Computed values

1. Ag$_2$MgSiO$_4$ [I$\bar{4}$, No. 82], under 4 GPa pressure: PBEsol calculated lowest direct bandgap 0.975 eV
2. Tl$_2$CrF$_6$ [P$\bar{3}$m1, No. 164]: PBEsol a-axis length 5.782 Å, length of lattice vector c 4.812 Å, density 6.851 g/cm³, mean nearest-neighbor separation 2.074 Å
3. CsIBr$_2$ [P6$_3$/mmc, No. 194]: vdW-DF-cx calculated E$_g$ 2.1 eV
4. CaZnCdSO$_6$ [R3, No. 146]: r2SCAN median optical transition energy E$_{med}$ 10.26 eV
5. SrPdSn$_2$ [Cmcm, No. 63]: PBEsol formation enthalpy -0.7 eV atom⁻¹
6. Mg$_6$SiGe$_3$ [Immm, No. 71]: PBEsol formation enthalpy -0.2 eV atom⁻¹
7. Fe$_2$Si [P$\bar{6}$2m, No. 189], under 3 GPa pressure: WC average DOS within approximately ±0.2 eV of the Fermi level 0.776 states/eV per atom, spin polarisation of the electronic states near the Fermi level -35.99 %, largest local magnetic moment (spin contribution) 2.049 Bohr magnetons
8. GeS$_2$-II: PET-MAD-S 1.6 (machine-learned potential) bulk modulus 25 GPa [experiment: GeS2 (amorphous): bulk modulus 13.5 GPa]
9. Al$_2$TiO$_5$ [Pnnm, No. 58], (010) in-plane biaxial strain of +3%, no out-of-plane cell relaxation: HSE06 mean nearest-neighbor separation 1.847 Å, shortest center-to-vertex distance in the Ti coordination polyhedron 1.783 Å, maximum first-shell bond length around titanium 1.837 Å
10. NdMgPO [R$\bar{3}$m, No. 166], (11$\bar{2}$0) plane strained biaxially by +1.6%: HSE06 largest local magnetic moment (spin contribution) 2.824 Bohr magnetons
11. NbRu$_2$Fe [P4/mmm, No. 123]: PBEsol lowest optical phonon frequency at Γ (imaginary shown as negative) 132.0 1/cm
12. C28H26Sn2 [P-1]: GLLB-SC calculated lowest direct bandgap 1.619 eV
13. BaSr$_2$Co$_3$O$_6$ [C2, No. 5]: PBEsol average DOS within approximately ±0.4 eV of the Fermi level 0.563 states/eV per atom, spin polarisation of the electronic states near the Fermi level -82.55 %, largest local magnetic moment (spin contribution) 2.306 Bohr magnetons
14. MoSTe [P3m1]: BEEF-vdW volume per atom 23 Å³ per atom
15. V$_2$Re$_7$ [P$\bar{3}$m1, No. 164], (0001) plane strained biaxially by -0.8%: r2SCAN out-of-plane strain ε$_⊥$ for the (0001) orientation 0.662 %
16. Al$_5$N$_3$As$_2$ [R3m, No. 160], lattice fixed to that of Ga$_5$N$_3$As$_2$: PBEsol mean nearest-neighbor separation 2.054 Å, average distance from the Al site to its first coordination shell 2.120 Å
17. Cs$_2$LiScCl$_6$ [Fm$\bar{3}$m, No. 225]: PBEsol volume per atom 26 Å³ per atom [experiment: Cs2LiScCl6 (R-3m): volume 27.66 Å³/atom (diffraction)]
18. BaLi4Sb2 [R-3m], +4.5% shear strain between [0001] and [11-20]: PBEsol+D3(BJ) elastic strain energy 2.630 meV per atom, stress in shear 0.896 GPa
19. RuRhFe2P4 [Pm]: r2SCAN density 7.334 g/cm³, mean nearest-neighbor separation 2.240 Å, a-axis length 5.270 Å, b-axis length 3.212 Å, length of lattice vector c 5.880 Å, lattice angle β of the conventional cell 90.09 deg
20. CaRhS$_3$ [Cmcm, No. 63]: SevenNet-l3i5 (machine-learned potential) (remark: doubtful: it relaxed to a cell whose proportions differ from the given one's by over 8%) G$_{VRH}$ 19.12 GPa, Young's modulus (Voigt–Reuss–Hill average) 52.86 GPa, VRH Poisson's ratio 0.382, speed of sound (longitudinal, polycrystalline) 4.891 km s⁻¹, polycrystalline transverse sound velocity 2.136 km s⁻¹, Debye temperature from elastic constants 269.4 K
21. In$_2$Al$_4$As$_5$Sb [P3m1, No. 156]: PET-OMAD-S (machine-learned potential) G$_{VRH}$ 28.77 GPa, Young's modulus (Voigt–Reuss–Hill average) 74.22 GPa, second-order elastic constant C$_{11}$ 102.6 GPa, second-order elastic constant C$_{12}$ 39.28 GPa, second-order elastic constant C$_{13}$ 33.27 GPa, second-order elastic constant C$_{33}$ 112.9 GPa
22. IrRhSi$_2$ [P2$_1$/m, No. 11], (010) plane strained biaxially by +0.5%: AM05 (remark: doubtful: the average over energy may be far from the value at the Fermi level itself, and can even change the other way) average DOS within approximately ±0.2 eV of the Fermi level 0.333 states/eV per atom
23. YHg$_2$Ga$_2$ [I4/mmm, No. 139]: PBEsol formation enthalpy -0.3 eV atom⁻¹
24. Al$_7$P$_2$As$_3$Sb$_2$ [R3m, No. 160]: HSE06 calculated E$_g$ 0.9 eV
25. MnFeGe [Pmmn, No. 59], (001) in-plane biaxial strain of +2.4%, no out-of-plane cell relaxation: r2SCAN average DOS within approximately ±0.2 eV of the Fermi level 0.535 states/eV per atom, spin polarisation of the electronic states near the Fermi level -33.39 %, largest local magnetic moment (spin contribution) 3.593 Bohr magnetons, M$_{orb}$ for the most magnetic atomic species 0.017 Bohr magnetons, elastic strain energy 8.880 meV per atom, ⟨σ$_∥$⟩ (tension positive) 4.022 GPa
26. GdTlSe$_2$ [R$\bar{3}$m, No. 166]: HSE06 magnetic moment 1.8 μ_B/atom
27. TiHfIn [P4/nmm, No. 129]: MACE-MPA-0 (machine-learned potential) G$_{VRH}$ 23.90 GPa, Young's modulus (Voigt–Reuss–Hill average) 66.24 GPa, second-order elastic constant C$_{11}$ 107.6 GPa, second-order elastic constant C$_{12}$ 97.22 GPa, second-order elastic constant C$_{13}$ 62.97 GPa, second-order elastic constant C$_{33}$ 226.3 GPa
28. Mo3Al2C [P4132], +1.6% uniaxial strain along [111]: PBEsol volume per atom 13 Å³ per atom
29. Pt5Au [Cmmm]: r2SCAN a-axis length 3.999 Å, b-axis length 11.90 Å, length of lattice vector c 3.951 Å, density 20.71 g/cm³, mean nearest-neighbor separation 2.784 Å
30. Ti$_4$MoCo [Cmmm, No. 65]: EAM (force field) (remark: without LO-TO splitting) ω$_{max}$(Γ) 294 1/cm
31. W$_2$Pb$_2$S$_5$Se$_3$ [P3m1, No. 156]: EV93 calculated E$_g$ 0.0 eV
32. C2H12N12O4 [C2/c], at 3 GPa: HSE06+D3 maximum first-shell bond length around oxygen 1.005 Å, volume change -8.394 %